Q: What does r2SCAN give for SnPb3S2Se2 (space group Cm)?
A: The formation enthalpy is -0.6 eV per atom.

Task: estimate the PET-OMat-S (machine-learned potential) result for orthorhombic Mn4Zn3GaPb4 (space group Amm2) (remark: not the ground state).
Answer: incompressibility 42 GPa

Q: What does r2SCAN give for tetragonal Ba2Mg2As2O (space group I4/mmm) (remark: without LO-TO splitting)?
A: The highest-frequency Γ mode without LO–TO splitting is 398 cm⁻¹.

Task: estimate the GFN1-xTB (tight binding) result for W (+0.75% uniaxial strain along [110]).
Answer: cell volume per atom 17 Å³/atom
In experiments on unstrained W (Im-3m), the volume is 15.85 Å³/atom (diffraction).